LDA run on CdZnSn2O6 (R3), under uniaxial strain of -1.5% in the [11-20] direction finished: atomic volume = 11.9 Å³/atom
GGA-PBE run on MgSnN2 (R3m) (remark: without LO-TO splitting) finished: maximum zone-center phonon frequency (no LO-TO splitting) = 643 cm-1
GGA-PBEsol run on VCo2Al (Fm-3m) finished: N(E) within ~0.2 eV of E_F = 0.545 states/eV per atom, average Fermi velocity = 2.322 10⁵ m/s, spin polarization near the Fermi level = 79.31 %, polycrystalline shear modulus in the Voigt-Reuss-Hill approximation = 109.1 GPa, E_Hill = 280.1 GPa, C11 = 318.3 GPa
GGA-PBEsol run on In4GaAs2Bi3 (I-4m2) finished: formation enthalpy = -0.01 eV atom⁻¹
LDA run on ordered W0.5Mo0.5Te2, isolated sheet, -0.8% equibiaxial in-plane strain finished: E_vac − E_VBM = 5.01 eV
SCAN run on LiCl (P63mc), -2.4% biaxial strain in the (0001) plane finished: atomic volume = 19.8 Å³/atom [lab value: unstrained LiCl (Fm-3m): volume 17.00 Å³/atom (diffraction)]
PET-OMAD-S (machine-learned potential) run on CoNiSi2 (P21) finished: atomic volume = 10.8 Å³/atom
GGA-PBEsol run on Ru5Pt (P-6m2) finished: theoretical density = 14.24 g/cm^3, mean nearest-neighbour distance = 2.615 Å, cell length a = 2.702 Å, length of lattice vector c = 12.92 Å, average distance from the Pt site to its 12 nearest neighbors = 2.727 Å
GGA-PBEsol run on CuZn2AlS4 (I-42m) finished: theoretical density = 3.879 g/cm^3, mean nearest-neighbour distance = 2.285 Å, cell length a = 5.313 Å, length of lattice vector c = 10.60 Å, average distance from the Al site to its 4 nearest neighbors = 2.270 Å
MS2 run on PbZnSSe (Pmm2) (remark: doubtful: it includes the strain energy of another functional's geometry) finished: formation enthalpy = -0.37 eV atom⁻¹
GGA-PBEsol run on La2CdSnO6 (P4/mmm) finished: formation enthalpy = -2.17 eV atom⁻¹
revPBE+D3(BJ) run on Li2PbMgP2O8 (P-3) (remark: doubtful) finished: hole effective mass m_h* harmonically averaged over directions = 4.392 m_0
GW (G₀W₀@PBEsol) run on orthorhombic FeS2, +2% equibiaxial strain in (001) (remark: doubtful: the step to a band edge, which was taken from another method's bands, may not hold here) finished: theoretical energy gap = 0.71 eV
GGA-PBEsol run on LuAlO3 (R3c) finished: formation enthalpy = -3.33 eV atom⁻¹
MS2 run on antiperovskite Ti3InC (Pm-3m) finished: theoretical energy gap = 0.00 eV
GGA-PBEsol run on HAlO2, isolated sheet, ε_yy = +2.4%, other strain components zero, y in-plane and ⊥ shortest lattice vector finished: hole effective mass m_h* harmonically averaged over directions = 0.744 m_0, E_strain = 3.569 meV/atom, uniaxial stress (tension positive) = 3.664 N/m
LDA run on CdGa2SnO6 (P-6m2) finished: atomic volume = 12.3 Å³/atom
GGA-PBE run on KFeSSe (Cc), +3.6% equibiaxial strain in (001) (remark: not the ground state) finished: atomic volume = 27.8 Å³/atom
GGA-PBEsol run on AuSn8Sb (C222), -0.75% equibiaxial strain in (010) finished: cell length a = 6.371 Å, b-axis lattice constant = 12.13 Å, length of lattice vector c = 6.832 Å, theoretical density = 7.978 g/cm^3, mean nearest-neighbour distance = 2.903 Å
GGA-PBEsol run on CaLa2HfZn4 (R-3m), -1% uniaxial strain along [0001] finished: atomic volume = 22.5 Å³/atom
LDA run on CaSnF2I2, isolated sheet finished: cell length a = 3.952 Å, mean nearest-neighbour distance = 2.645 Å, thickness excluding van der Waals radii = 5.881 Å
GGA-PBEsol run on YAlO3 (R-3c) (remark: doubtful) finished: wavenumber of the lowest-lying optical phonon at the Brillouin zone centre (negative if imaginary) = 12.58 cm-1
GGA-PBE run on WSiC2 (P3m1), ordered P3m1 structure with 25% unlike-atom pairs finished: N(E) within ~0.4 eV of E_F = 0.338 states/eV per atom
r2SCAN+D3(BJ) run on GaAl2SbAs2 (I-4m2), under 2 GPa finished: atomic volume = 24.0 Å³/atom